formula & space group & system & method & result & experiment \\
\hline
SnSi₂CGe₂ & Imm2 & - & DFT-PBEsol & lattice constant a 3.616 Å; lattice constant b 3.837 Å; lattice constant c 16.45 Å; density 4.835 g/cm³; mean distance to the nearest neighbour 2.226 Å; shortest distance from Si to its first shell of neighbours 2.030 Å & - \\
Ti₂NbCN₂ & P3̄m1 & -3% biaxial strain in the (0001) plane & DFT-PBEsol & lattice constant a 2.935 Å; lattice constant c 7.699 Å; density 6.612 g/cm³; mean distance to the nearest neighbour 2.112 Å; shortest distance from C to its first shell of neighbours 2.101 Å; longest distance from C to its first shell of neighbours 2.101 Å & - \\
TaSiC2 & Pm & -2% biaxial strain in the (001) plane & DFT (LDA) & lattice constant a 5.542 Å; lattice constant b 3.119 Å; lattice constant c 13.36 Å; density 8.382 g/cm³; mean distance to the nearest neighbour 1.910 Å; shortest distance from Si to its first shell of neighbours 1.839 Å & - \\
Cd₆S₅Te & P3m1 & -0.75% biaxial strain in the (0001) plane & DFT-PBEsol & lattice constant a 4.162 Å; lattice constant c 20.79 Å; density 5.122 g/cm³; mean distance to the nearest neighbour 2.541 Å; shortest distance from Cd to its first shell of neighbours 2.495 Å; longest distance from Cd to its first shell of neighbours 2.808 Å & - \\
Na₅V₂O₆ & P3̄1m & - & PBE+U & lattice constant a 5.567 Å; lattice constant c 6.414 Å & - \\
GaAlN₂ & P3m1 & -3% biaxial strain in the (0001) plane & DFT-PBE & lattice constant a 3.078 Å; lattice constant c 15.63 Å; density 4.846 g/cm³; mean distance to the nearest neighbour 1.898 Å; shortest distance from Al to its first shell of neighbours 1.883 Å; longest distance from Al to its first shell of neighbours 1.901 Å & - \\
NaAlAsI & Fmmm & +0.5% biaxial strain in the (010) plane & DFT-PBE & lattice constant a 6.946 Å; lattice constant b 11.06 Å; lattice constant c 11.78 Å; density 3.696 g/cm³; mean distance to the nearest neighbour 2.775 Å; shortest distance from Na to its first shell of neighbours 3.391 Å & - \\
L12 Pt3Mn & Pm-3m & spins ferromagnetic & DFT-PBE & lattice constant a 3.928 Å; density 17.54 g/cm³; mean distance to the nearest neighbour 2.777 Å & Pt3Mn (Pm-3m): a = 3.9 Å (diffraction) \\
PrRhCoTl₄ & Pnma & - & DFT-PBE & lattice constant a 19.10 Å; lattice constant b 4.537 Å; lattice constant c 7.345 Å & - \\
Mo₄Te₇S & Cm & - & rev-vdW-DF2 & lattice constant a 28.59 Å; lattice constant b 3.486 Å; lattice constant c 6.030 Å; density 7.397 g/cm³; mean distance to the nearest neighbour 2.651 Å; β of the conventional cell 102.1 ° & - \\
Cd₄Zn₂Se₃Te₃ & Cm & -2.4% uniaxial strain along [010] & DFT-PBE & lattice constant a 16.49 Å; lattice constant b 4.308 Å; lattice constant c 10.67 Å; density 5.459 g/cm³; mean distance to the nearest neighbour 2.622 Å; shortest distance from Zn to its first shell of neighbours 2.474 Å & - \\
CdGeP₂ chalcopyrite & - & - & DFT (r2SCAN) & lattice constant a 5.761 Å; lattice constant c 10.83 Å; density 4.564 g/cm³; mean distance to the nearest neighbour 2.393 Å & a = 5.74, c = 10.776 Å (chalcopyrite, 298 K), density = 4.48 g/cm³ (chalcopyrite) \\
LaTiO2S & P4/mmm & - & DFT-PBE & lattice constant a 4.002 Å; lattice constant c 4.791 Å; density 5.429 g/cm³; mean distance to the nearest neighbour 2.246 Å & - \\
W2TeO9 & P4/mmm & -1% biaxial strain in the (001) plane & DFT (r2SCAN) & lattice constant a 3.753 Å; lattice constant c 11.37 Å; density 6.628 g/cm³; mean distance to the nearest neighbour 1.879 Å; shortest distance from Te to its first shell of neighbours 1.877 Å; longest distance from Te to its first shell of neighbours 1.881 Å & - \\
Ge₂SiC & Pmm2 & - & DFT-PBEsol & lattice constant a 3.344 Å; lattice constant b 3.801 Å; lattice constant c 10.49 Å; density 4.618 g/cm³; mean distance to the nearest neighbour 2.160 Å; shortest distance from C to its first shell of neighbours 1.919 Å & - \\
Li₄Mg & C2/m & -3% biaxial strain in the (001) plane & DFT-PBEsol & lattice constant a 13.54 Å; lattice constant b 4.783 Å; lattice constant c 3.043 Å; density 0.892 g/cm³; mean distance to the nearest neighbour 2.812 Å; shortest distance from Li to its first shell of neighbours 2.728 Å & - \\
InSn & Cmme & -1.5% biaxial strain in the (100) plane & DFT-PBE & lattice constant a 4.678 Å; lattice constant b 4.567 Å; lattice constant c 10.40 Å; density 6.983 g/cm³; mean distance to the nearest neighbour 3.269 Å; shortest distance from In to its first shell of neighbours 3.269 Å & - \\
Sc2AlN3 & C2/m & -3% uniaxial strain along [100] & DFT-PBEsol & lattice constant a 15.47 Å; lattice constant b 3.084 Å; lattice constant c 5.382 Å; density 4.333 g/cm³; mean distance to the nearest neighbour 2.116 Å; shortest distance from N to its first shell of neighbours 2.066 Å & - \\
Hf2Zr2N3 & R3m & +1.6% biaxial strain in the (0001) plane & DFT-PBE & lattice constant a 3.272 Å; lattice constant c 31.62 Å; density 9.880 g/cm³; mean distance to the nearest neighbour 2.277 Å; shortest distance from Hf to its first shell of neighbours 2.255 Å; longest distance from Hf to its first shell of neighbours 2.305 Å & - \\
Dy2FeC4 & Ibam & - & DFT-PBE & lattice constant a 7.461 Å; lattice constant b 9.637 Å; lattice constant c 5.034 Å & - \\
PbGe₇ & P3m1 & -2% uniaxial strain along [0001] & DFT-PBE & lattice constant a 4.186 Å; lattice constant c 13.58 Å; density 5.768 g/cm³; mean distance to the nearest neighbour 2.514 Å; shortest distance from Pb to its first shell of neighbours 2.661 Å; longest distance from Pb to its first shell of neighbours 2.717 Å & - \\
Cr2TlB2 & Pnnm & - & DFT-PBE & lattice constant a 7.399 Å; lattice constant b 11.29 Å; lattice constant c 2.980 Å & - \\
Ta2O5 & Cmmm & -0.8% biaxial strain in the (001) plane & DFT (LDA) & lattice constant a 3.791 Å; lattice constant b 12.85 Å; lattice constant c 3.852 Å; density 7.823 g/cm³; mean distance to the nearest neighbour 1.917 Å; shortest distance from O to its first shell of neighbours 1.881 Å & unstrained Ta2O5 (phase not stated): density = 8.2 g/cm³ (printed as specific gravity) \\
Rb3K2Mn3O6 & I-42d & - & PBE+U & lattice constant a 8.751 Å; lattice constant c 15.08 Å & - \\